Simulation summary

Experimentally, RbNiF3 (P63/mmc) has a net moment of 0.151 μB/atom (at 4.2 K, from the saturation magnetisation, on a single crystal).
Q: What does r²SCAN+U give for cubic RbNiF3 (Pm-3m)?
A: The net magnetic moment μ is 0.00 μB/atom.

Task: estimate the DFT (r2SCAN) result for the scandium iron germanide ScFe6Ge4 (R-3m).
Answer: modulus of rigidity 71 GPa and tensile modulus 182 GPa

Task: estimate the DFT (r2SCAN) result for perovskite LaTmO3.
Answer: formation energy per atom -3.85 eV atom⁻¹

Task: estimate the DFT (r2SCAN) result for intermetallic Fe2Zn3 (I4/mmm).
Answer: hyperbolic bandwidth 0.00 eV, metric chroma (C*) 6, CIELAB L* 79, red–green coordinate a* 3, yellowness (b*) 5 and minimum plasma energy over polarizations 6.41 eV

Q: What does Boltzmann equation in r²SCAN give for Mg2GaAsN4 (Pmn2_1)?
A: The proportion of κL due to wave-like phonon tunnelling at 300 K (Boltzmann equation, r2SCAN) is 0.39 %, the ratio of largest to smallest principal lattice thermal conductivity at 300 K from the phonon Boltzmann equation at the r²SCAN level is 1.46, the smallest principal value of the lattice thermal conductivity tensor at 300 K calculated with the r²SCAN functional is 45.6 W/m·K, the ⟨Γ/ω⟩ (phonon BTE, r2SCAN, 300 K) is 0.52 % and the directionally averaged lattice thermal conductivity κL at 300 K from the r2SCAN phonon BTE is 59.12 W/m·K.

Q: What does DFT (r2SCAN) give for HfSiSe (P4/nmm)?
A: The formation energy per atom is -1.10 eV atom⁻¹.

Task: estimate the DFT (r2SCAN) result for CaSbO3 (R3).
Answer: average volume per atom 13.9 Å^3/atom

Task: estimate the DFT (r2SCAN) result for the intermetallic MnPd2(001) surface (Pnma).
Answer: workfunction 4.21 eV

Task: estimate the r²SCAN+U result for MgNi4O8 (R-3m) (temperature: 300).
Answer: four-phonon scattering fraction for heat-carrying modes at 300 K from the Boltzmann transport equation with r2SCAN+U 2.7 % and phonon mean free path at 50% cumulative lattice thermal conductivity at 300 K (BTE, r2SCAN+U) 96.8 nm

Task: estimate the Boltzmann equation in the hybrid HSE06 result for Ag2HgGeSe4 (I-42m) (temperature: 600).
Answer: phonon ⟨Γ/ω⟩ at 600 K (HSE06, BTE) 20.53 %

Q: What does hybrid DFT (HSE06) give for InAsSe (Pnma)?
A: The calculated minimum direct band gap is 1.29 eV.

In experiments on LaMn2Ge2 (I4/mmm), the ordered moment is 3 μB (for Mn, 2 K, neutron diffraction) and the net moment is 0.624 μB/atom (roughly, the net moment of a noncollinear order, at 10 K, by SQUID magnetometry, on a single crystal).
Q: What does DFT (r2SCAN) give for the lanthanum manganese germanide LaMn2Ge2 (I4/mmm)?
A: The maximum local magnetic moment is 3.72 μ_B, the volume magnetization μ0M is 0.00 T, the absolute spin polarisation at the Fermi level is 0.00 % and the FM stabilisation energy against the most favourable competing order is -113 meV per magnetic atom.

Task: estimate the r²SCAN, calibrated result for the iron aluminum germanide Fe4AlGe (C2/m) (element: Fe).
Answer: ⁵⁷Fe isomer shift 0.23 mm/s

Task: estimate the phonons alone in r²SCAN, at 300 K result for La4P3Se (Cmmm).
Answer: conduction-electron mean free path at 300 K calculated with r2SCAN plus any correction for spin-orbit interaction 13.3 nm and intrinsic (phonon-limited) resistivity ρ at 300 K 22.97 μΩ-cm

Q: What does r²SCAN+U give for Bi5Fe2O12 (C2/m)?
A: The formation energy ΔEcp relative to the most competing phases is 55 meV per atom.

Task: estimate the DFT (r2SCAN) result for the magnesium scandium aluminum oxide MgScAlO4 (R3m).
Answer: average volume per atom 10.8 Å^3/atom